Calculated properties

MgCaSb2 in I4/mmm by DFT (PBEsol) → lowest optical phonon at the zone centre (negative if imaginary) -57.67 cm⁻¹
C6H15Cl3CuN2O in Pna21, at 1.5 GPa by B1WC → calculated band gap 2.68 eV
FeCaSrN2 in C2/m, -0.75% uniaxial strain along [100] by r2SCAN meta-GGA → hole mass (harmonic mean over directions) 2.071 m_e, largest spin moment on one atom 2.819 μB, energy relative to the unstrained cell 0.167 meV/atom, uniaxial stress, positive in tension -0.232 GPa
Al4N2AsSb in Pmm2, -1% biaxial strain in the (100) plane by DFT-LDA → density of states within about 0.2 eV of the Fermi level 0.229 states/eV per atom
PdGa in Pm-3m by MS2 → volume 14.4 Å³ per atom [observed: PdGa (P213): volume = 14.68 Å³/atom (295 K, diffraction)]
ordered Zr0.5Ti2.5S4 in Cmmm, -3% uniaxial strain along [001] by r2SCAN meta-GGA → volume 17.0 Å³ per atom
Al2Cu in I4/mmm by r²SCAN-L → energy of formation -0.08 eV per atom [observed: Al2Cu (I4/mcm): formation enthalpy = -0.141 eV/atom (298 K)]
FeAuFBr3 in P1 by r²SCANh → net moment 0.00 μB per atom